Simulation summary

Crystal & Space group & System & measured & Method & Remark & Computed least direct gap [eV] \\
\hline
CsCuZrS3 & #63 & - & band gap = 1.42 eV (diffuse reflectance) & PBE0 & - & 2.25 \\
TiBr2 & #164 & - & - & SCAN & - & 1.21 \\
B20 RuGe & - & - & band gap = 0.15 eV (B20 cubic, ceramic, electrical resistivity) & B3LYP & - & 1.02 \\
RbCuZrSe3 & #63 & geometry: r2SCAN-rVV10 & band gap = 0.95 eV (diffuse reflectance) & DD-RSH-CAM with spin-orbit coupling & - & 1.19 \\
monoclinic CuF2 & #14 & - & - & optB86b-vdW & - & 0.76 \\
tetragonal TlSe & I4/mcm & on the r2SCAN+rVV10 structure & smallest direct gap = 1.05 eV (along c, polarised optical measurement) & HSE06 with spin-orbit coupling & - & 0.88 \\
spinel CdCr2Se4 & - & - & optical gap = 1.32 eV (spinel, absorption edge) & HSEsol & - & 1.46 \\
ilmenite NaBiO3 & R-3 & on the r2SCAN structure & - & GLLB-SC & - & 3.35 \\
K3SmGa3B12S12I & P6322 & on the r2SCAN structure & optical gap = 2.35 eV (diffuse reflectance) & CAM-B3LYP & 4f levels left out & 6.40 \\
Cs2Hg3I8 & Cm & on the r2SCAN+rVV10 structure & - & r2SCAN0 & - & 3.49 \\
zircon LuVO4 & - & using the r²SCAN-relaxed structure & band gap = 3.79 eV (normal-incidence reflectance maximum) & r2SCAN0 & - & 5.53 \\
SrGa2S4 & #70 & - & - & r2SCAN+rVV10 & - & 3.22 \\